{"formula": "AgAsO3", "sg": "C2/m", "xc": "r2SCAN-L", "cell volume per atom [Å³/atom]": 12.4, "measured": "AgAsO3 (Pca21): volume = 13.57 Å³/atom (diffraction)"}
{"formula": "Hg₄SnS₄Te", "sg": "#160", "xc": "AM05", "DOS within ~0.2 eV of EF [states/eV per atom]": 0.224}
{"formula": "NbRu₄Al₃", "sg": "#47", "xc": "r2SCAN meta-GGA", "formation enthalpy [eV/atom]": -0.70}
{"formula": "VMn3Sn2C2", "sg": "P3m1", "case": "on the lattice of VMn3Ga2C2", "xc": "HSE06 hybrid DFT", "net magnetization [μ_B/atom]": 1.07}
{"formula": "RuAl₂", "sg": "#63", "xc": "DFT (PBEsol)", "remark": "without LO-TO splitting", "maximum zone-center phonon frequency (no LO-TO splitting) [cm⁻¹]": 459}
{"formula": "MoSi2-type Ti2Pd", "sg": "I4/mmm", "case": "-4.5% biaxial strain in the (100) plane, other dimensions held", "xc": "r2SCAN meta-GGA", "lowest zone-center optical phonon frequency (negative if imaginary) [cm⁻¹]": 181.6}
{"formula": "Ti₃Pd₅", "sg": "#123", "case": "ε_biax = -1.5% in the (001) plane", "xc": "PBEsol+DMFT", "theoretical energy band gap [eV]": 0.00}
{"formula": "ZnNiP", "sg": "F-43m", "xc": "r2SCAN meta-GGA", "total EPC strength λ": 0.535, "average distance an electron travels between collisions at room temperature [nm]": 4.492}